Formula; Symmetry; System; Theory; Remark; Result; lab value
GeN4Si2; Cc, #9; +1% axial strain along [010] at fixed cross-section; PBE; -; CBM effective mass 0.41 m0; -
InGa2Al2P5; Cm; -; r2SCAN; -; "ρ_calc 3.606 g/cc; mean nearest-neighbour (NN) spacing 2.379 Å; cell parameter a 12.99 Å; unit-cell edge length b 3.920 Å; cell parameter along the c axis 9.614 Å; lattice parameter β (conventional cell) 119.4 degrees"; -
Cr2K3LiO8; P-3m1, #164; -; r2SCAN; -; theoretical band-gap energy 3.11 eV; -
AsFeO3; R3m, #160; -; LDA; -; net spin moment 0.00 μB/atom; -
BaO6SrZr2; Fm-3m, #225; -; SevenNet-0 (machine-learned potential); -; "Hill-averaged shear modulus G_H 87.35 GPa; Young's modulus E in the Hill approximation 220.6 GPa; elastic tensor component C11 298.2 GPa; elastic tensor component C12 83.29 GPa; elastic tensor component C44 76.03 GPa; ν_VRH 0.263"; -
C4Ti2VZr; Pmmm, #47; -; r2SCAN; -; DOS near E_F (about ±0.2 eV) 0.294 states/eV per atom; -
SnMoS2Se2; P-6m2; -; PBE+D3(BJ); -; E_f -0.42 eV/atom; -
AlCrCuIn; P4mm, #99; -; PBE; not the ground state; E_f 0.09 eV/atom; -
BaCaO6Zr2; P4/mmm, #123; under 4 GPa pressure; PBE; -; (V − V_0)/V_0 -2.462 %; -
H2NbSc; Pmmm, #47; -; PBE; -; first-shell Sc bond distance (max.) 2.013 Å; -
SnSb (tin antimonide); Pmna, #53; -1% isotropic strain within the (001) plane; SevenNet-l3i5 (machine-learned potential); -; "energy relative to the unstrained structure 1.392 meV per atom; mean biaxial stress (tension positive) -0.774 GPa"; -
N4Ti2WZr; P-3m1, #164; shear strain of +6.75% between the [1-100] and [11-20] directions; PBEsol; -; "DOS near E_F (about ±0.2 eV) 0.549 states/eV per atom; energy relative to the unstrained structure 24.59 meV per atom; σ_shear 11.48 GPa"; -
Mo2Ta3W; Amm2, #38; -0.75% [010] uniaxial strain; PBEsol; -; cell volume per atom 16.4 Å3/atom; -
Al2Ta; Cmmm, #65; -; LDA; -; DOS near E_F (about ±0.2 eV) 0.443 states/eV per atom; -
AlGaMgO4; Imma, #74; +3% isotropic strain within the (001) plane; GLLB-SC; -; theoretical band-gap energy 6.54 eV; -
ordered In0.5Ga0.5N; R-3m, #166; under 16 GPa pressure; r²SCAN+D3(BJ); -; softest optical mode frequency at q = 0 (negative if unstable) 157.3 cm^-1; -
H (hydrogen); Cmmm, #65; -; r2SCAN; -; theoretical minimum direct band gap 9.502 eV; H2 (solid, P63/mmc): optical gap 11.1 eV (solid hydrogen, absorption edge, approximate)
Ag2AuSn; P3m1, #156; +1.5% biaxial (0001) strain at constant perpendicular cell length; LDA; doubtful; DOS near E_F (about ±0.2 eV) 0.314 states/eV per atom; -
InLi3O2; Cmce, #64; -; LDA; -; cell volume per atom 12.7 Å3/atom; -
Hf4TiGeSi2O16; P-4m2; -; PET-OMat-S (machine-learned potential); without LO-TO splitting; highest-frequency Γ mode without LO–TO splitting 997 cm^-1; -
ordered Zr0.5Ti0.5N; R-3m, #166; -3.6% isotropic strain within the (0001) plane; SevenNet-0 (machine-learned potential); -; cell volume per atom 10.6 Å3/atom; -
Ruddlesden-Popper strontium orthotitanate; I4/mmm, #139; -2% isotropic strain within the (110) plane; PBE; -; theoretical minimum direct band gap 2.131 eV; -
HfO8SiTi2; Pm, #6; +3% [010] uniaxial strain; r2SCAN; -; cell volume per atom 10.4 Å3/atom; -
tetragonal perovskite SRO; I4/mcm, #140; +1.2% isotropic strain within the (001) plane; vdW-DF-cx; -; theoretical band-gap energy 0.00 eV; unstrained SrRuO3 (Pnma): band gap 0 eV (a metal, no gap)
Hf3ZrS4Se4; P3m1; -; PBE; -; CBM effective mass 0.50 m0; -
NbCrN2; P4/mmm; -; PBEsol; -; "ρ_calc 7.432 g/cc; mean nearest-neighbour (NN) spacing 2.113 Å; cell parameter a 3.024 Å; cell parameter along the c axis 4.225 Å; ⟨d_NN⟩ (Cr site, 6-fold coordination) 2.130 Å"; -
ordered CdSe0.5Te0.5; P-4m2, #115; -; PBE+D3; -; theoretical minimum direct band gap 0.509 eV; -
AuIn2; P-3m1, #164; -; rSCAN; doubtful; ⟨v_F⟩ 11.31 10⁵ m/s; -
ordered K0.5Na0.5Cl; P-3m1, #164; -0.75% isotropic strain within the (0001) plane; rev-vdW-DF2; -; "m_h* (harmonic average over directions) 1.374 m0; energy relative to the unstrained structure 0.403 meV per atom; mean biaxial stress (tension positive) -0.330 GPa"; -
diamond cubic Si; Fd-3m; -; PW91; -; cell volume per atom 20.5 Å3/atom; volume 20.02 Å³/atom (298 K, diffraction)
Au2NdSn2; I4/mmm, #139; -; PBEsol; -; cell volume per atom 23.8 Å3/atom; -
antifluorite beryllium carbide; -; +3% axial strain along [110] at fixed cross-section; PBE; -; "energy relative to the unstrained structure 8.790 meV per atom; applied uniaxial stress (σ > 0 for tension) 13.40 GPa"; -